Simulation summary

Na substituting for Sc in cubic ScN (1 in 16) was studied in hybrid DFT (HSE06), where its computed widest gap near the Fermi level equals 1.175 eV and its computed gap between filled and empty levels equals 0.000 eV. Measurements on undoped ScN (rock salt, Fm-3m) find a band gap of 1.2 eV (ARPES).